crystal  symmetry  functional  remark  result  observed
Sn  Cmce  r2SCAN  -  volume per atom 37.5 Å³/atom  Sn (I41/amd): volume = 27.06 Å³/atom (298 K, diffraction)
(H3O)Cl3  R3m  r²SCAN+rVV10  -  net magnetization 0.00 Bohr magnetons per atom  -
Na2Mn2Cl7  C2/m  r²SCAN+U  -  net magnetization 0.82 Bohr magnetons per atom  -
Sc2Zr13Al5  I4/mmm  r2SCAN  -  volume per atom 21.0 Å³/atom  -
RhPSe  Pca2_1  PBE  -  crystallographic density D_x 7.04 g/cm3; energy relative to competing phases -104 meV/atom; E_coh 4.61 eV atom⁻¹  RhPSe (pyrite type, P213): density = 7.26 g/cm³ (298 K, ordered, X-ray density)
SrCrAcO4  I4mm  r²SCAN+U  -  crystallographic density D_x 7.37 g/cm3; energy relative to competing phases -4 meV/atom  -
cobaltous chloride  Cmce  r²SCAN+rVV10  -  crystallographic density D_x 3.46 g/cm3; energy relative to competing phases -227 meV/atom; E_coh 3.61 eV atom⁻¹  CoCl2 (R-3m): density = 3.4 g/cm³ (298 K), cohesive energy = 3.42 eV per atom (heats of formation)
Ba(OCN)I  Pnma  HSE06  -  calculated minimum direct energy gap 5.66 eV  -
Na6Ge2O7  P-421m  r2SCAN  -  volume per atom 13.7 Å³/atom  -
TlMnTe2  C2/m  r2SCAN  -  ΔH_f -0.42 eV atom⁻¹  -
LiCuTa2S4  Pnnm  r²SCAN+rVV10  -  ΔH_f -1.15 eV atom⁻¹  -
V2O3F2  Cmmm  HSE06  -  calculated electronic band gap 0.00 eV  -
Li2Mg(CO3)2  C2  PBE0  -  net magnetization 0.00 Bohr magnetons per atom  -
ErMnSi  Pnma  r2SCAN  -  crystallographic density D_x 7.49 g/cm3; energy relative to competing phases -8 meV/atom; density of states at the Fermi level 0.76 per eV per atom  -
CuFeF6  R-3  r²SCAN+U  -  ΔH_f -2.16 eV atom⁻¹  -
Ba2LaReO6  I4/m  r2SCAN  -  largest atom-resolved magnetic moment 0.85 μ_B; spontaneous magnetization 0.00 T; magnitude of the spin polarisation P at the Fermi energy 0.0 %; energetic preference for ferromagnetism over the lowest-lying alternative ordering -18 meV per magnetic atom  -
Rb2NaVI6  C2/m  r²SCAN+rVV10  the magnetic order is undecided  net magnetization 0.00 Bohr magnetons per atom  -
TiNbF6  P4/mbm  the learned potential PET-MAD, at its own relaxed structure and not DFT's  -  volume V after geometry optimisation with a machine-learned force field 15.83 Å³/atom; E_f (MLIP energies, MLIP-relaxed geometries) -3.186 eV atom⁻¹; ΔE_MLIP vs. competing phases (all phases MLIP-relaxed) 167 meV/atom  -
Ba2SrSb2  Pnma  r²SCAN+rVV10  -  ΔH_f -1.27 eV atom⁻¹  -
CdPdCl4  P-42_1m  r²SCAN+rVV10  -  ΔH_f -1.00 eV atom⁻¹  -
FeAu2Be  P4mm  PBE  -  crystallographic density D_x 13.81 g/cm3; energy relative to competing phases 16 meV/atom; E_coh 3.77 eV atom⁻¹; density of states at the Fermi level 0.47 per eV per atom  -
CaPd3S4  Pm-3n  r2SCAN  -  crystallographic density D_x 5.48 g/cm3; energy relative to competing phases 31 meV/atom; E_coh 4.21 eV atom⁻¹; density of states at the Fermi level 0.04 per eV per atom  -
AlZrO2N  R3m  r2SCAN  -  crystallographic density D_x 4.89 g/cm3; energy relative to competing phases 205 meV/atom; E_coh 6.64 eV atom⁻¹  -
RbMoO3  Pm-3m  r2SCAN  -  net magnetization 0.03 Bohr magnetons per atom  -
LiErS2  P-3m1  rev-vdW-DF2  -  ΔH_f -1.92 eV atom⁻¹  -
antimony oxysulfide  Pnma  HSE06  -  calculated minimum direct energy gap 2.15 eV  -
CaCr3O4  Pm-3n  r²SCAN+U  -  largest atom-resolved magnetic moment 2.83 μ_B; spontaneous magnetization 0.00 T; energetic preference for ferromagnetism over the lowest-lying alternative ordering -345 meV per magnetic atom  -
SrPbHgWO6  R3  r2SCAN  -  electronic dielectric permittivity ε_el (r2SCAN meta-GGA) 5.26  -
Na3Sc2(BO3)3  R-3c  G₀W₀@r²SCAN  -  calculated minimum direct gap minus fundamental gap from G0W0, excluding exciton binding 0.00 eV  -
K2Pb2TeSe2  Fdd2  HSE06  -  calculated minimum direct energy gap 2.27 eV  -
(Br2)(NH3)2  C2/m  r²SCAN+D4  -  net magnetization 0.00 Bohr magnetons per atom  -
V3AsCl3  R-3m  r2SCAN  -  largest atom-resolved magnetic moment 2.50 μ_B; spontaneous magnetization 0.00 T; energetic preference for ferromagnetism over the lowest-lying alternative ordering -104.8 meV per magnetic atom  -